DFT results

At the HSE06@PBE level, Cd3In2GeO8 [No. 8] (lattice parameters set to Cd3In2SiO8 values) shows a computed E_g^dir of 1.570 eV.

At the DFT-PBEsol level, rhombohedral LaGaO3 [R-3c] (+0.75% biaxial strain in the (0001) plane) shows a (0001) out-of-plane strain of -0.503 %.

According to PBE+D3(BJ), Mo2S3Se [No. 8] has an atomic volume of 17.8 Å^3/atom.

According to PET-MAD-S 1.6 (machine-learned potential), BAl3N4 [No. 156] has an enthalpy of formation of -1.33 eV/atom.

At the DFT (r2SCAN) level, cubic SrZrO3 [No. 221] shows an enthalpy of formation of -3.55 eV/atom. In experiments on SrZrO3 (Pnma), the formation enthalpy is -1778.2 kJ/mol (298 K).

At the DFT-PBE level, ZrVSi2 [No. 26] (lattice parameters set to ZrTiSi2 values) shows a mean NN distance of 2.544 Å and an average V-site bond length (7 nearest neighbors) of 2.713 Å.

According to DFT-PBEsol, Li2Cu2SeTe [No. 99] has a conduction-band effective mass of 0.24 mₑ.

At the PET-OMAD-S (machine-learned potential) level, Na2S [P63/mmc] shows an atomic volume of 20.0 Å^3/atom. When Na2S (Fm-3m) is measured, the volume is 23.39 Å³/atom (diffraction).

At the DFT-PBEsol level, ZnO shows an enthalpy of formation of -1.47 eV/atom. As measured, it has a formation enthalpy of -83.7 kcal/mol (zincite, 298 K).

According to GFN1-xTB (tight binding), cooperite (PtS) (remark: doubtful: it relaxed to a cell whose proportions differ from the given one's by over 8%; without LO-TO splitting) has a maximum zone-center phonon frequency (no LO-TO splitting) of 370 cm^-1.

According to DFT-PBE, Ti3Mo3Ge5 [Cm] has a computed electronic band gap of 0.00 eV.

According to HSE03, Rb3AuO2 [No. 167] has a computed E_g^dir of 2.990 eV.

At the AM05 level, TaInS2 [No. 187] shows a density of states within about 0.2 eV of the Fermi energy of 0.312 states/eV per atom and a ⟨v_F⟩ of 5.094 10⁵ m/s.

At the PET-OMAD-S (machine-learned potential) level, Mg3Sb2 [No. 164] shows an enthalpy of formation of -0.38 eV/atom. When it is measured, the formation enthalpy is -68 kcal/mol.

According to hybrid DFT (HSE06), anatase-type SnO2 has a computed E_g^dir of 3.719 eV. When SnO2 (rutile, P42/mnm) is measured, the band gap is 3.7 eV (0 K).

According to DFT (r2SCAN), W has an elastic stiffness coefficient c44 of 152.3 GPa. Measurements on W (Im-3m) find a C44 of 160.7 GPa (single crystal, 300 K, adiabatic).